{"formula": "HgZn5Se3Te3", "sg": "P3m1", "case": "under +2.25% shear between [11-20] and [1-100]", "xc": "B3LYP", "computed electronic band gap [eV]": 1.39}
{"formula": "SrFeSb2O6", "sg": "R3", "case": "on the lattice of CaFeSb2O6", "xc": "PBEsol+DMFT", "computed electronic band gap [eV]": 1.39}
{"formula": "WHf2S2Se4", "sg": "P3m1", "xc": "rev-vdW-DF2", "computed electronic band gap [eV]": 0.00}
{"formula": "SnGe2STe2", "sg": "P-3m1", "case": "at 3 GPa", "xc": "HSE06", "computed electronic band gap [eV]": 0.00}
{"formula": "C40 vanadium disilicide", "sg": "P6222", "case": "[0001] axis strained uniaxially by +2%", "xc": "HSE06", "computed electronic band gap [eV]": 0.00, "experimental value": "unstrained VSi2 (P6222): band gap 0 eV (a metal, no gap)"}
{"formula": "ordered Mg0.5Zn0.5Te", "sg": "Pmn21", "case": "+3% uniaxial deformation along [100], cell otherwise fixed", "xc": "HSE06", "computed electronic band gap [eV]": 2.42}
{"formula": "Ti4Al3", "sg": "P6/mmm", "xc": "vdW-DF-C09", "computed electronic band gap [eV]": 0.00}
{"formula": "barium iron oxide (BaFe4O7)", "sg": "P63/m", "case": "[1-100] axis strained uniaxially by +0.75%", "xc": "PBEsol+DMFT", "remark": "not the ground state", "computed electronic band gap [eV]": 3.83}
{"formula": "C4H8N3O4As", "sg": "P1", "xc": "rVV10", "computed electronic band gap [eV]": 3.27}
{"formula": "Fe-Co-Pt compound Fe4Co3Pt", "sg": "I4/mmm", "xc": "r²SCAN", "computed electronic band gap [eV]": 0.00}
{"formula": "vanadium molybdenum boride (VMoB2)", "sg": "Cm", "xc": "PBEsol", "computed electronic band gap [eV]": 0.00}
{"formula": "ordered In0.8Al0.2P0.8Sb0.2", "sg": "Imm2", "case": "P = 4 GPa", "xc": "HSE06", "computed electronic band gap [eV]": 1.30}
{"formula": "ordered BaMg0.5Zn0.5As2", "sg": "I-4m2", "xc": "TPSSh", "computed electronic band gap [eV]": 0.33}
{"formula": "B7NP6", "sg": "I-4m2", "xc": "HSE06", "computed electronic band gap [eV]": 1.35}
{"formula": "BeP2 (beryllium diphosphide)", "sg": "P21/c", "xc": "WC", "computed electronic band gap [eV]": 0.93}
{"formula": "rubidium technetium oxide (Rb3TcO4)", "sg": "I-42m", "case": "[100] axis strained uniaxially by +2%", "xc": "HSE06", "computed electronic band gap [eV]": 2.26}
{"formula": "Mn-Ni-Bi compound Mn6NiBi2", "sg": "P-62m", "case": "-3% (10-10) biaxial strain", "xc": "TM", "computed electronic band gap [eV]": 0.00}
{"formula": "TaW4Cr4", "sg": "I4/mmm", "case": "at 6 GPa", "xc": "HSE06", "computed electronic band gap [eV]": 0.00}
{"formula": "NbW3S6Te2", "sg": "Imm2", "case": "at the lattice parameters of W3VS6Te2", "xc": "HSE06+D3(BJ)", "computed electronic band gap [eV]": 0.00}
{"formula": "AlBaBO3F2", "sg": "P63/m", "case": "P = 12 GPa", "xc": "RS-DDH", "computed electronic band gap [eV]": 10.66, "experimental value": "AlBaBO3F2 (P-62c) at ambient pressure: optical gap 7.52 eV (UV absorption edge)"}
{"formula": "Fe4PbAs10O22", "sg": "P-1", "case": "-0.5% (001) biaxial strain", "xc": "HSE06", "remark": "not the ground state", "computed electronic band gap [eV]": 2.50}
{"formula": "ReV2S4Se2", "sg": "P3m1", "xc": "HSE06+D3(BJ)", "computed electronic band gap [eV]": 0.00}
{"formula": "W-Cu compound WCu4", "sg": "I4/m", "case": "at the lattice parameters of WNi4", "xc": "PBEsol", "computed electronic band gap [eV]": 0.00}
{"formula": "copper gallium scandium oxide (Cu2GaScO4)", "sg": "P-3m1", "case": "at the lattice parameters of Cu2GaAlO4", "xc": "GW (G₀W₀@PBE)", "computed electronic band gap [eV]": 2.65}
{"formula": "MgScIr4", "sg": "F-43m", "case": "on the lattice of MgYIr4", "xc": "HSE06", "computed electronic band gap [eV]": 0.00}
{"formula": "scandium gallium oxide (Sc4Ga2O)", "sg": "I4/mmm", "xc": "HSE06", "computed electronic band gap [eV]": 0.00}
{"formula": "ordered Hg0.2Cd0.8S0.2Se0.8", "sg": "R3m", "xc": "HSE06", "computed electronic band gap [eV]": 0.97}
{"formula": "tetradymite-type Sb2SeTe2", "sg": "R-3m", "case": "-2% (11-20) biaxial strain", "xc": "vdW-DF-cx", "computed electronic band gap [eV]": 0.00, "experimental value": "unstrained Sb2SeTe2 (R-3m): band gap 0.34 eV (296 K, optical transmission)"}
{"formula": "C46H26Br6N8O12", "sg": "P-1", "case": "P = 3 GPa", "xc": "PBEsol+D3", "computed electronic band gap [eV]": 1.21}
{"formula": "beryllium lead sulfide (Be2PbS3)", "sg": "P-3m1", "xc": "HSE06", "computed electronic band gap [eV]": 0.00}
{"formula": "NbSiC2", "sg": "R3m", "xc": "LDA", "computed electronic band gap [eV]": 0.00}
{"formula": "C2H3As", "sg": "Cmc21", "xc": "RS-DDH+SOC", "computed electronic band gap [eV]": 5.36}